Simulation summary

Crystal; Space group; Case; Functional; Remark; Result; experiment
La3CuGeSe7; P6_3, hexagonal; -; r²SCAN; -; atomic volume 26.0 A^3/atom; volume = 25.46 Å³/atom (diffraction)
Ag2Nb(S2)(P2S6); Pnma, orthorhombic; -; MS2; -; ΔH_f -0.41 eV/atom; -
orthorhombic tritantalum pentanitride; -; -; PBE0; the highest of several in any direction; longitudinal-optical (LO) phonon frequency at the Brillouin zone center 982 1/cm; -
half-Heusler TiPtSn; F-43m; -; BLYP; -; unit-cell edge length a 6.323 Å; a = 6.16 Å (diffraction)
PrPt; Pnma; -; rVV10; -; atomic volume 25.5 A^3/atom; -
C14 GdRu2; -; -; r2SCAN+rVV10; -; "unit-cell edge length a 5.245 Å; c-axis length 8.908 Å"; a = 5.271, c = 8.904 Å (MgZn2 type)
spinel CdCr2Se4; Fd-3m; -; revPBE; -; high-frequency dielectric constant 12.2; electronic permittivity = 11 (spinel, 295 K)
fcc elemental lead; -; -; optB88-vdW; -; "C33 49.9 GPa; C44 17.7 GPa; C66 17.7 GPa"; C44 = 14.4 GPa (fcc, single crystal, 298 K)
spinel Er2CdS4; -; on the r2SCAN structure; HISS; 4f levels left out; theoretical band gap 2.60 eV; band gap = 1.8 eV (spinel)
samarium monoaluminate perovskite; -; -; MS2; -; ΔH_f -3.41 eV/atom; formation enthalpy = -1790 kJ/mol (perovskite, 298 K)
layered perovskite Sr2RuO4; I4/mmm; -; MS2; -; ΔH_f -2.20 eV/atom; -
selenious anhydride; P4_2/mbc, tetragonal; -; r2SCAN0; -; theoretical band gap 6.39 eV; -
TmNi2B2C; I4/mmm; -; BEEF-vdW; -; ΔH_f -0.50 eV/atom; -
Ba4B11O20F; Cmc2_1, orthorhombic; -; GGA-PBEsol; -; theoretical smallest direct band-gap energy E_g,dir 5.04 eV; -
NH4Cl; P-43m; -; LAK; -; ΔH_f -0.71 eV/atom; NH4Cl (sal ammoniac, Pm-3m): formation enthalpy = -75.15 kcal/mol
LiInS2; Pna21; -; rVV10; -; atomic volume 23.1 A^3/atom; volume = 22.43 Å³/atom (diffraction)
cubic Hf3N4; I-43d; -; rVV10; -; "C33 371 GPa; C44 97.4 GPa; C66 97.4 GPa"; -
cubic yttrium sesquioxide; Ia-3, cubic; -; RPBE; -; unit-cell edge length a 10.744 Å; a = 10.6 Å
calcium tantalum gallium silicate; P321, trigonal; -; r²SCAN; -; ΔH_f -2.90 eV/atom; -
Gd(NO3)(OH)2; P21; -; vdW-DF-cx; -; atomic volume 10.0 A^3/atom; volume = 10.11 Å³/atom (296 K, diffraction)
indium trifluoride; R-3c, rhombohedral; -; PBE+D3; -; ΔH_f -2.50 eV/atom; formation enthalpy = -1189 kJ/mol
CsBa2SnS4Cl; P21/c; -; revPBE+D3; -; atomic volume 30.8 A^3/atom; volume = 30.44 Å³/atom (153 K, diffraction)
Dy2S3; Pnma; -; revTPSS; -; ΔH_f -2.19 eV/atom; -
gamma-Ge3N4; Fd-3m; on the r2SCAN structure; an optimally tuned hybrid with spin-orbit coupling; -; theoretical smallest direct band-gap energy E_g,dir 3.57 eV; -
L12 Cu3Au; -; -; MS2; -; ΔH_f -0.05 eV/atom; formation enthalpy = -26.8 kJ/mol, or -0.0694 eV/atom (L12)
hexagonal lanthanum sesquioxide; P-3m1, trigonal; -; HSEsol; -; "C33 142 GPa; C44 69.0 GPa; C66 46.7 GPa"; -
NaYTe4O10; P4_2/nbc, tetragonal; -; MS2; -; ΔH_f -1.66 eV/atom; -
2-manganese tetraphosphide; -; -; vdW-DF3-opt2; -; atomic volume 14.5 A^3/atom; volume = 14.61 Å³/atom (diffraction)
rutile FeF2; P42/mnm; -; optB86b-vdW; -; "unit-cell edge length a 4.663 Å; c-axis length 3.342 Å"; a = 4.697, c = 3.309 Å (rutile)
1T-NiTe2; P-3m1; -; r2SCANh; -; "unit-cell edge length a 3.861 Å; c-axis length 5.385 Å"; a = 3.869, c = 5.308 Å (melonite, cadmium iodide type)
alpha-NaVO3; C2/c; -; r²SCAN; -; ΔH_f -2.52 eV/atom; formation enthalpy = -1145.8 kJ/mol (298 K)
KV4O10; Cmcm, orthorhombic; -; r2SCANh; in its own antiferromagnetic order; net magnetic moment μ 0.00 μB per atom; -